C15 CaAl2 (#227) by r2SCAN → average DOS within approximately ±0.2 eV of the Fermi level 0.409 states/eV per atom, melting temperature Tm 1437 K [experiment: melting point = 1353 K]
Heusler Co2MnSi (#225) by PBE → average DOS within approximately ±0.2 eV of the Fermi level 0.293 states/eV per atom, ⟨vF⟩ 5.332 10⁵ m/s, spin polarization ratio near the Fermi energy 99.42 %, largest local magnetic moment (spin contribution) 2.851 Bohr magnetons [experiment: ordered moment = 3.6 μB (L21, for Mn)]
TiVSi2 (Immm), +3% uniaxial strain along [001] by PW91 → average DOS within approximately ±0.2 eV of the Fermi level 0.639 states/eV per atom, ⟨vF⟩ 4.076 10⁵ m/s
In2AlAs2Bi (#156), at a pressure of 3 GPa by LDA → average DOS within approximately ±0.2 eV of the Fermi level 0.111 states/eV per atom
SbGaSeTe2 (#160) by PBE+D3(BJ) → average DOS within approximately ±0.2 eV of the Fermi level 0.179 states/eV per atom
Sn2PbSi5 (#35), -1% (001) biaxial strain by PBEsol → average DOS within approximately ±0.2 eV of the Fermi level 0.104 states/eV per atom, E_strained − E_unstrained 1.697 meV/atom, average in-plane stress (tensile positive) -1.026 GPa
Co4ZnPb (P-6m2) by PBEsol → average DOS within approximately ±0.2 eV of the Fermi level 1.613 states/eV per atom, spin polarization ratio near the Fermi energy -68.19 %, largest local magnetic moment (spin contribution) 1.634 Bohr magnetons
BaCuRuAs2 (#119), under uniaxial strain of +3% in the [001] direction, other dimensions fixed by r2SCAN → average DOS within approximately ±0.2 eV of the Fermi level 0.702 states/eV per atom, E_strained − E_unstrained 5.457 meV/atom, σ (uniaxial, tension positive) 2.599 GPa
VWCAs (#160) by PBE → average DOS within approximately ±0.2 eV of the Fermi level 0.607 states/eV per atom, ⟨vF⟩ 3.036 10⁵ m/s, unscreened plasma energy averaged over polarisation directions 3.685 eV, bare in-plane plasma frequency ωp,ab 3.620 eV, ωp ∥ c 3.813 eV, orientationally averaged ρλ figure of merit 12.94 10⁻¹⁶ Ω m²
MgCd (#227) by PBE+SOC → average DOS within approximately ±0.2 eV of the Fermi level 0.373 states/eV per atom, ⟨vF⟩ 12.29 10⁵ m/s
hexagonal rhenium diboride by r2SCAN → average DOS within approximately ±0.2 eV of the Fermi level 0.193 states/eV per atom, melting temperature Tm 2604 K [experiment: melting point = 2400 °C]
AgTe3 (#229), [111] axis strained uniaxially by -1.5% by revPBE+D3(BJ) (remark: doubtful) → average DOS within approximately ±0.2 eV of the Fermi level 0.412 states/eV per atom, ⟨vF⟩ 8.120 10⁵ m/s
Ru (Fm-3m) by LDA → average DOS within approximately ±0.2 eV of the Fermi level 1.021 states/eV per atom, ⟨vF⟩ 7.117 10⁵ m/s
W3MoCrN5 (#156) by PBEsol → average DOS within approximately ±0.2 eV of the Fermi level 0.632 states/eV per atom, spin polarization ratio near the Fermi energy 13.32 %
TaMoS4 (#187), -1.2% (0001) biaxial strain by PBE+D3(BJ) → average DOS within approximately ±0.2 eV of the Fermi level 0.384 states/eV per atom, E_strained − E_unstrained 4.877 meV/atom, average in-plane stress (tensile positive) -3.433 GPa
WMoTe4, 2D slab, isotropic in-plane strain of +1% by PBEsol → average DOS within approximately ±0.2 eV of the Fermi level 0.187 states/eV per atom, E_strained − E_unstrained 2.561 meV/atom, average in-plane stress (tensile positive) 1.250 N/m
RuCoNiSi6 (P3m1), +0.75% biaxial strain in the (0001) plane by LDA → average DOS within approximately ±0.2 eV of the Fermi level 0.384 states/eV per atom
ZrZnP (#189), keeping the ZrCoP lattice by PW91 → average DOS within approximately ±0.2 eV of the Fermi level 0.463 states/eV per atom
Hf2ZrTiN4 (#10) by PW91 → average DOS within approximately ±0.2 eV of the Fermi level 0.358 states/eV per atom
Sr2AlBiO6 (#123), keeping the Sr2ScBiO6 lattice by PBE (remark: doubtful) → average DOS within approximately ±0.2 eV of the Fermi level 0.346 states/eV per atom
RuIrSi4 (#123) by PBEsol → average DOS within approximately ±0.2 eV of the Fermi level 0.594 states/eV per atom
TaRuCo2 (#123) by PBE → average DOS within approximately ±0.2 eV of the Fermi level 1.067 states/eV per atom, ⟨vF⟩ 3.147 10⁵ m/s, Hill shear modulus 127.4 GPa, Young's modulus (Voigt–Reuss–Hill average) 327.7 GPa, C11 365.6 GPa, C12 231.8 GPa
CrNbCSi (#160), -2.4% (0001) biaxial strain by r2SCAN → average DOS within approximately ±0.2 eV of the Fermi level 0.423 states/eV per atom, ⟨vF⟩ 4.509 10⁵ m/s, spin polarization ratio near the Fermi energy -5.32 %, largest local magnetic moment (spin contribution) 2.027 Bohr magnetons
Li2Au (#140) by LDA → average DOS within approximately ±0.2 eV of the Fermi level 0.297 states/eV per atom
CsCl-type TiAu by PW91 → average DOS within approximately ±0.2 eV of the Fermi level 1.280 states/eV per atom, spin polarization ratio near the Fermi energy 25.56 %, largest local magnetic moment (spin contribution) 0.646 Bohr magnetons [experiment: TiAu (orthorhombic Pmma): ordered moment = 0.15 μB (for Ti, neutron diffraction)]
Au3In3N2Sb2 (#99), keeping the Au3In3N2Bi2 lattice by PBEsol → average DOS within approximately ±0.2 eV of the Fermi level 0.437 states/eV per atom
germanium carbide (GeC) (#225), keeping the SiC lattice by r2SCAN → average DOS within approximately ±0.2 eV of the Fermi level 0.216 states/eV per atom, ⟨vF⟩ 6.792 10⁵ m/s
Ni3Pd (#221), keeping the PdPt3 lattice by r2SCAN → average DOS within approximately ±0.2 eV of the Fermi level 1.668 states/eV per atom, spin polarization ratio near the Fermi energy -84.88 %, largest local magnetic moment (spin contribution) 0.953 Bohr magnetons
Cu3Au-type VPt3 by PBEsol → average DOS within approximately ±0.2 eV of the Fermi level 1.147 states/eV per atom, spin polarization ratio near the Fermi energy 73.12 %, largest local magnetic moment (spin contribution) 1.365 Bohr magnetons [experiment: VPt3 (phase not stated): ordered moment = 1 μB (for V, 1.7 K, atomically ordered)]
Zr2CSi (#59) by vdW-DF → average DOS within approximately ±0.2 eV of the Fermi level 0.281 states/eV per atom
Ni2AgAl2 (#166) by PBEsol → average DOS within approximately ±0.2 eV of the Fermi level 0.512 states/eV per atom, unscreened plasma energy averaged over polarisation directions 5.143 eV, bare in-plane plasma frequency ωp,ab 5.364 eV, ωp ∥ c 4.669 eV, orientationally averaged ρλ figure of merit 10.11 10⁻¹⁶ Ω m², ρλ figure of merit for basal-plane transport 8.948 10⁻¹⁶ Ω m²
1T-tantalum diselenide, -1.5% (0001) biaxial strain by LDA → average DOS within approximately ±0.2 eV of the Fermi level 0.466 states/eV per atom, ⟨vF⟩ 6.110 10⁵ m/s, E_strained − E_unstrained 5.000 meV/atom, average in-plane stress (tensile positive) -2.718 GPa